DFT results

tungsten(VI) oxide [#167], start: HSE06 / G₀W₀@HSE06 (with r2SCAN's spin-orbit coupling added) / min. Eg^dir (G0W0+SOC, HSE06 start): 2.11 eV / Eg^dir − Eg (HSE06+G0W0, with SOC): 0.03 eV
InGe3Te [#166], carriers: both / HSE06 with spin-orbit coupling where it matters, averaged at 300 K, over all directions / direction-averaged hole mass from HSE06: 0.23 m_e
H-phase Ti2AlC / DFT-PBEsol / line resistivity at 8 nm linewidth and 300 K (square cross-section): 17.0 μΩ-cm
AlWO4 [#12] / r2SCAN with independent particles and G0W0's gap, at 589 nm / birefringence Δn at 589 nm for a photon energy below the direct gap: 0.477 / refractive index at 589 nm (for photon energies below the direct gap): 2.35
MgZnAl4S8 [F-43m] / a fit to the RPA's screening (on r2SCAN's bands) / range-separation parameter: 1.29 Å⁻¹
VW6O12 [#148] / r2SCANh / max. atomic moment: 2.03 Bohr magnetons / saturation magnetic polarisation Js: 0.00 T / FM stabilisation energy against the most favourable competing order: -5 meV per magnetic atom
OsW2Te4 [#1] / r2SCAN+rVV10 / theoretical density: 9.98 g/cm^3 / signed distance to the hull of all other phases (positive above): 37 meV atom⁻¹ / atomization energy per atom: 5.15 eV/atom
ScGeS3 [#162] / DFT-HSE06 / calculated bandgap energy: 1.8 eV
wurtzite indium antimonide / DFT-HSE06 / volume per atom: 35 Å^3/atom [experiment: InSb (F-43m): volume = 34.12 Å³/atom (diffraction)]
Mn2AlHfSiN5 [P21], temperature: 300, grain: 20, mass of: Hf, mass: 40.0 / Boltzmann equation in PET-OMat, on a structure that the potential relaxed and DFT didn't, with Hf's mass set to 40 (remark: without scattering by spins) / b-axis lattice thermal conductivity κ_lat at room temperature with mass substitution on one element (machine-learned interatomic potential, phonon BTE): 13.95 W/m·K / phonon thermal conductivity in the c direction at room temperature from the Boltzmann transport equation using a machine-learned interatomic potential, with one element's mass altered: 12.52 W/m·K / average lattice thermal conductivity at room temperature for a grain size of 20 nm (BTE, machine-learning potential, atomic mass of one element changed): 3.34 W/m·K
HgCdS2 [#122] / r2SCAN+rVV10 / formation enthalpy: -0.5 eV/atom
TiPdPb [P-4m2] / G0W0 with spin-orbit coupling / calculated bandgap energy: 0.3 eV
BaCu9Au4 [#140] / DFT-r2SCAN / formation enthalpy: -0.2 eV/atom
Y2MnO5 [#12] / DFT-PBEsol / theoretical density: 5.16 g/cm^3 / signed distance to the hull of all other phases (positive above): 24 meV atom⁻¹
MgGeTeO6 [#102] / DFT-HSE06 / calculated bandgap energy: 3.1 eV
InAsS3 [#36] / rev-vdW-DF2 / theoretical density: 4.33 g/cm^3 / signed distance to the hull of all other phases (positive above): 10 meV atom⁻¹
ScPt2Ge [#63] / linear response in r2SCAN / electron-phonon coupling constant λ (r2SCAN): 0.39
BiGeTe3 [#162], temperature: 900, bands: hse06, carriers: holes, doping: 19 / strained cells' levels (r2SCAN, without spin-orbit coupling) / deformation potential constant for holes: 4.1 eV
ZrNbN [#129] / linear response in r2SCAN / EPC constant λ: 0.51
β-SrBr2 [Fm-3m] / DFT-r2SCAN / theoretical density: 4.05 g/cm^3 / signed distance to the hull of all other phases (positive above): 11 meV atom⁻¹ / atomization energy per atom: 3.89 eV/atom [experiment: SrBr2 (P4/n): density = 4216 kg/m³ (297 K), cohesive energy = 3.83 eV per atom (heats of formation)]
MoIrGa [#216] / r2SCAN+rVV10 / theoretical density: 11.69 g/cm^3 / signed distance to the hull of all other phases (positive above): 103 meV atom⁻¹ / atomization energy per atom: 5.83 eV/atom / N(EF): 0.069 per eV per atom
K2MnV2O7 [#15] / DFT-HSE06 / calculated bandgap energy: 2.8 eV
Pd2TiO6 [Pnnm] / r2SCAN+U / volume per atom: 11 Å^3/atom
Y2Pd5Ga3 [#36] / DFT-r2SCAN / calculated bandgap energy: 0.0 eV
NaCu2VO4 [#31] / r2SCAN+U / formation enthalpy: -1.7 eV/atom
Sr4Ta3VO12 [#128] / DFT-r2SCAN / max. atomic moment: 1.84 Bohr magnetons / saturation magnetic polarisation Js: 0.09 T / magnitude of the spin polarisation P at the Fermi energy: 100 % / FM stabilisation energy against the most favourable competing order: 8 meV per magnetic atom
Li2HfP2 [P-3m1], (0001) surface / r2SCAN+rVV10 / ionization potential: 2.5 eV
Mo8O15N [#1] / DFT-r2SCAN / incompressibility: 277 GPa
CaY4BiSe4 [#87] / r2SCAN+rVV10 / formation enthalpy: -1.9 eV/atom
BaSiC [#216] / DFT-HSE06 / calculated bandgap energy: 0.0 eV
W3MoAl4B4 [#25] / DFT-r2SCAN / formation enthalpy: -0.4 eV/atom
Cu2In5O4Cl4 [#59] / r2SCAN, for the best-conducting or the mean polarisation / lowest plasmon energy (best-conducting or mean polarization): 2.20 eV